Calculated properties

Crystal, Space group, Case, Method, Electron affinity [eV], measured
Tl2CdGeSe4(001) surface, "I-42m, tetragonal", slab thickness = 16.7 Å, HSE06, 5.39, -
MgZn4O5(010) surface, "Immm, orthorhombic", slab thickness = 8.5 Å, PBEsol, 3.85, "Zn0.8Mg0.2O (P63mc): electron affinity = 3.7 eV (film, UPS and UV-vis Tauc gap)"
VTe2H, "R3m, rhombohedral", "2D sheet, 3-layer", HSE06+D3, 3.84, -
CsGaH4, Pnma, "(100) surface, 4.9 Å film", HSE06, 1.13, -
SrAc2S2H4, I4/mmm, "(100) surface, 6.2 Å film", HSE06, 2.55, -
Cd4ZnS5(010) surface, "Imm2, orthorhombic", slab thickness = 10.2 Å, PBEsol+D3(BJ), 4.37, -
MgCd2Hg2Se5(100) surface, "I-4m2, tetragonal", slab thickness = 8.6 Å, mTASK, 3.90, -
tellurobismuthite (dibismuth tritelluride), -, "2D sheet, 3-layer", r²SCAN+D3(BJ), 4.39, Bi2Te3 (R-3m): electron affinity = 5.2 eV